Simulation summary

formula & symmetry & system & method & remark & result & measured \\
\hline
Fe2MnSi & Fm-3m & - & revPBE & - & formation energy -0.31 eV per atom & - \\
rock-salt KCl & - & - & MS2 & - & isotropic shear modulus 10.4 GPa; isotropic Young's modulus 26.3 GPa; isotropic Poisson's ratio 0.269; elastic constant C11 44.5 GPa; elastic constant C12 6.3 GPa; elastic constant C13 6.3 GPa & shear modulus = 9.47 GPa (rock salt, single crystal, 297 K, Hill average of single-crystal elastic constants, resonance), Young's modulus = 24.25 GPa (NaCl structure, polycrystal, 298 K, Voigt-Reuss-Hill average of single-crystal constants, from single-crystal elastic constants), Poisson's ratio = 0.27 (cubic, polycrystal, 293 K), C11 = 39.8 GPa (rock-salt, single crystal, 293 K), C12 = 6.9 GPa (295 K) \\
cubic ScF$_{3}$ & Pm$\bar{3}$m, no. 221 & - & r²SCAN+D4 & - & bulk modulus 100 GPa & bulk modulus = 61 GPa (290 K, neutron powder diffraction) \\
Y$_{2}$C electride & - & - & rev-vdW-DF2 & - & formation energy -0.36 eV per atom & - \\
orthorhombic La$_{3}$Ni & Pnma, no. 62 & - & vdW-DF-cx & - & volume 28.4 Å³ per atom & - \\
monoclinic KEuSiS$_{4}$ & P2$_{1}$, no. 4 & - & BLYP & - & lattice constant a 6.799 Å; lattice constant b 6.936 Å; lattice constant c 8.860 Å; cell angle β 105.88 degrees & - \\
BeAlSiO4(OH) & P21/c & - & DFT (PBE) & - & elastic constant C33 295 GPa; elastic constant C44 98.4 GPa; elastic constant C66 75.5 GPa & - \\
wurtzite InN & - & - & DFT (PBE) & - & elastic constant C33 206 GPa; elastic constant C44 47.4 GPa; elastic constant C66 53.8 GPa & InN (P63mc): C33 = 265 GPa (film, grazing-incidence inelastic x-ray scattering), C44 = 55 GPa (film, grazing-incidence inelastic x-ray scattering), C66 = 58 GPa (film, grazing-incidence inelastic x-ray scattering) \\
rhombohedral PtTe & R$\bar{3}$m, no. 166 & - & LAK & - & lattice constant a 4.048 Å; lattice constant c 21.710 Å & a = 3.958, c = 19.819 Å (295 K, powder X-ray diffraction) \\
orthorhombic LiClO$_{4}$ & Pnma, no. 62 & - & r²SCAN+rVV10 & - & cohesive energy 3.09 eV per atom & - \\
c-BAs & - & - & r²SCAN0 & - & static dielectric constant 8.7 & - \\
CsCl-type ScIr & - & - & HSE06 hybrid DFT & - & lattice constant a 3.206 Å & a = 3.205 Å (CsCl type) \\
2H-MoSe$_{2}$ & - & - & r²SCANh & - & static dielectric constant 11.9 & static permittivity = 20 (in the basal plane) \\
L12 FeNi3 & Pm-3m & - & rVV10 & - & volume 11.3 Å³ per atom & volume = 11.14 Å³/atom (diffraction) \\
zircon (ZrSiO$_{4}$) & - & - & DFT (PBE) & - & formation energy -3.12 eV per atom & formation enthalpy = -2033.4 kJ/mol (zircon) \\
spinel Yb$_{2}$CdS$_{4}$ & - & r2SCAN-optimized structure & HISS & - & theoretical least direct gap 2.63 eV & band gap = 2.4 eV (powder, 300 K, optical) \\
orthorhombic RbTiO(PO$_{4}$) & Pna2$_{1}$, no. 33 & - & HSE06 hybrid DFT & - & elastic constant C33 164 GPa; elastic constant C44 56.9 GPa; elastic constant C66 48.3 GPa & - \\
W5Si3-type V$_{5}$Si$_{3}$ & - & - & optB88-vdW & - & spin moment of V 0.00 μB & - \\
MAX-phase Ti$_{2}$GaN & - & - & MS2 & - & volume 12.8 Å³ per atom & - \\
tetragonal Gd$_{2}$CuO$_{4}$ & I4/mmm, no. 139 & - & B3LYP & - & spin moment of Gd 6.86 μB; spin moment of Cu 0.61 μB & - \\
δ-MoN & P63mc & - & DFT-LDA & - & elastic constant C33 836 GPa; elastic constant C44 304 GPa; elastic constant C66 194 GPa & - \\
monoclinic MnWO4 & P2/c & - & BLYP & the highest polar mode's & TO phonon at Γ 766 cm⁻¹ & - \\
orthorhombic PbVO$_{2}$(SeO$_{3}$)F & Pbca, no. 61 & r2SCAN-optimized structure & PBE0 & - & theoretical least direct gap 4.80 eV & - \\
Th3Si2 & P4/mbm & - & r²SCAN+rVV10 & - & net magnetic moment 0.00 μB per atom & - \\